Computed values

formula & symmetry & system & method & remark & computed min. direct gap [eV] & measured \\
\hline
tetragonal KO4Br & I41/a & - & DFT (PBEsol) & - & 3.116 & - \\
NaBeAs & P63/mmc & (11-20) surface, 3.8 Å film & HSEsol & - & 2.432 & - \\
In3AlGa2S3Se3 & Cm & sheet, 3 layers & PBE+D3(BJ) & - & 0.645 & - \\
RbAgHfTe3 & P21/m & (010) surface, 12.5 Å film & PW91 & - & 0.994 & - \\
MoSSe & Cm & sheet, 4 layers & HSE06@PBE & - & 1.990 & - \\
InGaAl2N4 & P3m1 & (11-20) surface, 6.5 Å film & HSE06@PBE & - & 2.512 & - \\
β-Ge3N4 & P63/m & - & HSE06@PBE & - & 3.272 & - \\
orthorhombic magnesium germanium nitride & - & (010)-oriented surface, thickness t = 10.0 Å & PBE+D3 & - & 2.237 & MgGeN2 (Pna21): band gap 4.28 eV (film, optical transmittance) \\
monoclinic HZO & P21/m & (010)-oriented surface, thickness t = 7.2 Å & HSE06@PBE & - & 5.596 & - \\
MgO & Fm-3m & - & PBE0@PBE & - & 7.198 & band gap 7.8 eV (magnesia) \\
rhombohedral alumina & R3m & (11-20)-oriented surface, thickness t = 7.5 Å & HSE06 hybrid DFT & - & 5.085 & bulk Al2O3 (α, R-3c): band gap 8.7 eV (single crystal) \\
monoclinic Al3GaAs3Sb & Cm & - & PBE0@PBE & - & 2.363 & - \\
alpha-quartz GeO2 & P3221 & (0001) surface, 9.6 Å film & WC & - & 3.495 & bulk GeO2 (hexagonal, quartz type, P3121): band gap 6.6 eV \\
beta-silicon carbide & - & (110)-oriented surface, H-terminated 7.8 Å slab & HSE06@PBE & - & 3.147 & bulk SiC (3C, F-43m): smallest direct gap 6.0 eV (298 K) \\
Cd2Zn3S4Se & R3m & (11-20) surface, 7.9 Å film & DFT (PBEsol) & - & 1.877 & - \\
monoclinic ZrHf2S3Se3 & Cm & - & HSE06@PBE & - & 1.573 & - \\
tetragonal ZnMg3O4 & P4/mmm & (110)-oriented surface, thickness t = 8.5 Å & DFT (PBE) & - & 3.047 & - \\
orthorhombic AlGaN2 & Pmn21 & - & HSE06@PBE & - & 4.035 & - \\
wurtzite cadmium selenide & P63mc & (10-10)-oriented surface, thickness t = 11.1 Å & rVV10 & - & 1.034 & bulk CdSe (P63mc): band gap 1.7 eV (300 K) \\
ZnHfO3 & R3c & (11-20) surface, 10.6 Å film & DFT (PBEsol) & - & 2.930 & - \\
rhombohedral TaLi2SbO6 & R-3 & (11-20)-oriented surface, thickness t = 10.3 Å & HSE06@PBE & - & 4.072 & - \\
4H-germanium & - & (0001)-oriented surface, H-terminated 6.7 Å slab & DFT (PBE) & - & 0.588 & - \\
trigonal silicon dicarbide & P-3m1 & - & RPBE & doubtful: the gap is so narrow that the bands may be crossed or inverted & 2.112 & - \\
Cd2I3Cl & R-3m & sheet, 2 layers & PBE+D3(BJ) & - & 2.089 & - \\
cubic cuprous oxide & Pn-3m & - & HSE03 & - & 1.839 & band gap 2.1 eV (direct) \\
orthorhombic antimony telluride & Pnma & - & PBE0@PBE & - & 1.373 & - \\
zinc-blende boron phosphide & F-43m & (110)-oriented surface, thickness t = 8.0 Å & SCAN & - & 1.409 & BP (F-43m): smallest direct gap 4.25 eV (film, photo- and electroreflectance) \\
Janus SnSSe & - & nanosheet, 1 monolayer & HSE06@PBE & - & 2.097 & - \\
rutile tin dioxide & P42/mnm & - & HSE06@PBE & - & 2.764 & band gap 3.54 eV (tetragonal, 300 K) \\
R8 Si & R-3 & (11-20) surface, 11.8 Å film, hydrogen-capped & DFT (PBE) & - & 0.803 & bulk Si (diamond, Fd-3m): smallest direct gap 3.45 eV (single crystal, onset of direct transitions) \\
thortveitite-type indium disilicate & - & - & DFT (PBE) & - & 2.987 & - \\
BiSbSTe2 & R3m & - & MS2 & - & 0.554 & - \\